Calculated properties

Formula & Symmetry & Functional & Result & lab value \\
\hline
scheelite-type zirconium orthogermanate & - & PBEsol & lattice constant a 4.869 Å; lattice constant c 10.54 Å; density 6.061 g/cm³; mean distance to the nearest neighbour 1.840 Å; mean distance from Ge to its 4 nearest neighbours 1.780 Å & a = 4.866, c = 10.55 Å \\
SiO$_2$ (silicon(IV) oxide) & P1 & PBEsol & lattice constant a 4.938 Å; lattice constant b 7.110 Å; lattice constant c 7.119 Å & - \\